## TiMo₂(001) (space group No. 69), 6.6 Å film
DFT-LDA results
remark: doubtful: it includes the strain energy of another functional's geometry
γ_surf: 3.23 J m⁻²

## FePtNi (space group Imm2)
GGA-PBE results
formation energy per atom: -0.17 eV atom⁻¹

## ordered Sn₀.₅Si₀.₅O₂ (space group No. 65)
SevenNet-0+D3(BJ) (machine-learned potential) results
cell volume per atom: 10.1 Å³ per atom

## CoNi₂Cu₂(110) (space group No. 139), 3.5 Å film
GGA-PBEsol results
magnetization M: 0.60 μ_B/atom

## theta-Al₂O₃(100) (space group No. 12), 17.4 Å film
GGA-PBE results
ionization potential (IP): 6.82 eV

## 3R-WS₂, two-dimensional crystal, 1 layer
PBE+D3(BJ) results
directional harmonic mean hole mass ⟨1/m_h*⟩⁻¹: 0.419 m0

## rock-salt NaCl (space group No. 225)
r2SCAN meta-GGA results
a: 5.585 angstrom
lab value: a = 5.64 Å (298 K)

## PdTa2S4Se2 (space group C2/m), sheet, 2 layers
PBE+D3(BJ) results
DOS within ~0.2 eV of E_F: 0.152 states/eV per atom